First-principles data

- InAlO3, free-standing 2D crystal, lattice parameters set to GaAlO3 values: PET-OMat-S (machine-learned potential) (remark: without LO-TO splitting) highest phonon wavenumber at q = 0 (without LO–TO splitting) 699 1/cm
- orthorhombic silicon disulfide: r2SCAN+D3(BJ) (remark: without LO-TO splitting) highest phonon wavenumber at q = 0 (without LO–TO splitting) 626 1/cm; vs experiment: highest zone-centre phonon 630 cm⁻¹ (bulk chain structure of edge-sharing tetrahedra, Raman)
- cubic Ni3P (trinickel phosphide) (space group Pm-3m, #221): PET-OMat-S (machine-learned potential) (remark: without LO-TO splitting) highest phonon wavenumber at q = 0 (without LO–TO splitting) 308 1/cm
- trigonal Cd5HgS3Se3 (space group P3m1, #156): MACE-MPA-0 (machine-learned potential) (remark: without LO-TO splitting) highest phonon wavenumber at q = 0 (without LO–TO splitting) 263 1/cm